| compound | space group | case | method | cell length a [Å] | lattice parameter b [Å] | unit cell dimension c [Å] | calculated density [g/cm^3] | mean nearest-neighbor separation [Å] | shortest Zr nearest-neighbour distance [Å] | experiment |
|---|---|---|---|---|---|---|---|---|---|---|
| monoclinic ordered Zr0.5Ti0.5Te2 | P2/m | -3% uniaxial strain along [001] | r²SCAN+D3(BJ) | 6.649 | 3.913 | 6.536 | 6.344 | 2.794 | 2.845 | Zr0.5Ti0.5Te2 (P2/m): c = 6.55 Å (X-ray diffraction, on the paper's own axes) |